compound	symmetry	case	theory	magnetic moment [Bohr magnetons per atom]	observed
orthorhombic SnVW2S8	Imm2	-	r²SCAN+rVV10	0.10	-
tetragonal Cu3Ti2	I4/mmm	-	DFT (r2SCAN)	0.28	-
monoclinic NiPdCoFe	P2/m	+1% biaxial strain in the (001) plane	LAK	1.48	unstrained NiPdCoFe (alloy, Fm-3m): saturation moment per atom = 1.453 μB (50 K, isothermal magnetization)
LaCuF6	R-3m	-	hybrid DFT (HSE06)	0.25	-
rhombohedral FeMnF6	R-3	on the lattice of MnNiF6	BLYP	0.88	-
cubic Pd3V	Pm-3m	+1.5% uniaxial strain along [001]	TPSS	0.32	-
orthorhombic RhCo7	Imm2	-	DFT (r2SCAN)	1.68	-
FeB-type MnB	Pnma	+0.75% biaxial strain in the (010) plane	DFT (r2SCAN)	1.05	unstrained MnB (Pnma): saturation moment per atom = 0.96 μB (0 K)
orthorhombic TiHf2O5	Cmc21	at 2 GPa	DFT (r2SCAN)	0.25	-
NpAlGa	P6/mmm	+3.6% biaxial strain in the (0001) plane, other dimensions held	PBEsol+SOC	1.12	-
orthorhombic NiCo4	Immm	+1.6% biaxial strain in the (100) plane, other dimensions held	DFT (r2SCAN)	1.62	-
orthorhombic MnO2	Pnnm	+1% biaxial strain in the (001) plane	DFT-LDA	0.00	-